DFT results

Formula; Symmetry; Case; Functional; Result; expt.
La2NiGa2; Cmcm; (110) surface, no spin; r²SCAN; surface energy 1.1 J/m2; -
In4GaAs5; R3m; -; HSE06; calculated band gap 0.3 eV; In0.8Ga0.2As (alloy, zinc blende, F-43m): band gap 0.51 eV (film, 300 K, photoluminescence)
Al4Mo2O9; P-3c1; -; r²SCAN+U; "maximum atomic magnetic moment μ_max 1.65 Bohr magnetons; energy of the lowest non-ferromagnetic order relative to the ferromagnetic state -193 meV per magnetic atom"; -
Zn3Si8N10; P21/m; -; r²SCAN; magnetic moment 0.0 μB per atom; -